First-principles data

| compound | space group | case | functional | remark | result | expt. |
|---|---|---|---|---|---|---|
| ordered Al$_{0.25}$In$_{0.75}$P | P$\bar{4}$3m, cubic | - | PET-OMat-S (machine-learned potential) | - | bulk modulus B 65 GPa | - |
| Be2YN2Cl | P-6m2 | +0.8% biaxial strain in the (0001) plane | HSE06@PBE | - | calculated E$_{g}$ (direct) 3.066 eV | - |
| geikielite (MgTiO$_{3}$) | R$\bar{3}$, rhombohedral | - | revPBE | doubtful | directionally averaged hole effective mass (harmonic mean) 2.586 m0 | - |
| RbO$_{4}$I | F$\bar{4}$3m, cubic | - | LAK | - | calculated band gap 2.66 eV | - |
| CsLaO$_{2}$ | P4mm, tetragonal | - | MACE-MPA-0 (machine-learned potential) | doubtful: it relaxed to a cell whose proportions differ from the given one's by over 8% | elastic constant C$_{44}$ 12.34 GPa; ν$_{VRH}$ 0.342 | - |
| MgZn$_{2}$O$_{3}$ | Cmc2$_{1}$, orthorhombic | -3% uniaxial strain along [010], other dimensions held | DFT-PBEsol | doubtful | directionally averaged hole effective mass (harmonic mean) 0.795 m0 | - |
| InAgCl4 | C2/m | +1.5% biaxial strain in the (100) plane, other dimensions held | DFT (LDA) | - | calculated band gap 1.52 eV | - |
| w-AlN | - | - | BLYP | - | V/N 10.8 Å³/atom | volume = 10.43 Å³/atom (diffraction) |
| Sr$_{2}$RuNbO$_{6}$ | I4/m, tetragonal | -1.6% biaxial strain in the (001) plane | MACE-MPA-0 (machine-learned potential) | - | V/N 12.9 Å³/atom | - |
| MnFe$_{2}$Al | R$\bar{3}$m, rhombohedral | -1% biaxial strain in the (11-20) plane | SevenNet-l3i5+D3(BJ) (machine-learned potential) | - | E(ε) − E(0) 2.702 meV/atom; half-trace of the in-plane stress tensor (compression negative) -3.944 GPa | - |
| ordered Mg$_{0.4}$Zn$_{0.6}$O | R3m, rhombohedral | - | DFT-PBEsol | - | directionally averaged hole effective mass (harmonic mean) 0.792 m0 | - |
| Rb3Na2Br5 | I4/mmm | +4.5% biaxial strain in the (001) plane | r2SCAN+D3(BJ) | - | electron band mass 0.40 m0 | - |